First-principles data

L21 Co2FeAl by r²SCAN+SOC → density of states within about 0.4 eV of the Fermi energy 0.360 states/eV per atom, maximum site-projected spin moment 2.907 μ_B, largest absolute orbital contribution to an atom's magnetic moment 0.039 μ_B; vs lab value: CoFe0.5Al0.5 (Pm-3m): ordered moment 2.68 μB (film, 10 nm, for Fe, 300 K, XMCD sum rules)